Q: What does DFT-PBE give for InLiO [C2/m, no. 12]?
A: The density of states within about 0.4 eV of the Fermi level is 0.173 states/eV per atom.

Task: estimate the SevenNet-l3i5+D3(BJ) (machine-learned potential) result for cubic K3Bi (+2% uniaxial strain along [110]).
Answer: energy relative to the unstrained cell 0.569 meV/atom and uniaxial stress, positive in tension 0.244 GPa

Q: What does DFT (LDA) give for a two-dimensional crystal of MoS2 (-2% uniaxial strain along a shortest lattice vector)?
A: The electron affinity is 4.45 eV.

Q: What does DFT (LDA) give for fcc Pt?
A: The elastic constant C44 is 100.1 GPa, the Poisson's ratio (Hill average) is 0.395, the longitudinal speed of sound in a polycrystal is 4.288 km/s, the transverse speed of sound in a polycrystal is 1.789 km/s and the elastic Debye temperature is 245.5 K.
As measured, it has a C44 of 76.5 GPa (fcc), a Poisson's ratio of 0.38 (293 K), a longitudinal speed of sound of 3900 m/s (298 K), a transverse speed of sound of 1730 m/s (293 K) and a Debye temperature of 225 K (fcc, 298 K).

Q: What does DFT-PBE give for LaBiAl2O6 [R32]?
A: The electron effective mass is 0.31 electron masses.

Q: What does DFT-PBEsol give for Mg5ZnO6 [C2/m, no. 12] (-2.4% uniaxial strain along [100])?
A: The hole mass (harmonic mean over directions) is 1.721 m_e, the energy relative to the unstrained cell is 4.645 meV/atom and the uniaxial stress, positive in tension is -6.660 GPa.

Q: What does PET-OMAD-S (machine-learned potential) give for Na2Zn2SiSe [P4mm, no. 99] (-3% biaxial strain in the (001) plane)?
A: The volume is 19.6 Å³ per atom.

Task: estimate the DFT (LDA) result for Ta2CSi [Pmm2, no. 25] (remark: doubtful: it includes the strain energy of another functional's geometry).
Answer: formation energy -0.17 eV per atom

Task: estimate the optB88-vdW result for In2AlPSb2 [I-4m2, no. 119] (remark: without LO-TO splitting).
Answer: highest zone-center phonon 315 cm⁻¹

Task: estimate the optB86b-vdW result for Au [Fm-3m, no. 225].
Answer: density of states within about 0.2 eV of the Fermi level 0.289 states/eV per atom, mean Fermi velocity 13.31 10⁵ m/s, shear modulus (Hill average) 21.39 GPa, Young's modulus (Hill average) 61.42 GPa, elastic constant C11 174.8 GPa and elastic constant C12 151.4 GPa
In the lab, Au (Fm-3m) shows a shear modulus of 27 GPa (polycrystal, pure, annealed), a Young's modulus of 81 GPa (fcc), a C11 of 191 GPa (cubic, 298 K) and a C12 of 157 GPa (fcc, single crystal, 298 K).

Q: What does SevenNet-0 (machine-learned potential) give for Mo5RuAl2 [P-4m2]?
A: The formation energy is -0.29 eV per atom.

Task: estimate the DFT (LDA) result for rhombohedral BaTiO3 [R3m] (remark: doubtful: it includes the strain energy of another functional's geometry).
Answer: energy relative to the P4mm structure -0.14 meV/atom

Task: estimate the hybrid DFT (HSE06) result for BaAl2HfO6 [R32, no. 155].
Answer: calculated band gap 4.69 eV

Q: What does PET-OMat-S (machine-learned potential) give for A15 Cr3Si (-2% biaxial strain in the (110) plane)?
A: The energy relative to the unstrained cell is 14.54 meV/atom and the mean in-plane stress, positive in tension is -10.53 GPa.

Task: estimate the DFT-PBEsol result for a two-dimensional crystal of FeCrO4 (+1.5% uniaxial strain in its plane, at right angles to a shortest lattice vector).
Answer: transverse strain in the plane -0.816 %

Q: What does DFT-PBEsol give for CoMnP [P-62m, no. 189] (started as P-62m)?
A: The volume is 10.8 Å³ per atom.
As measured, CoMnP (Pnma) has a volume of 11.64 Å³/atom (diffraction).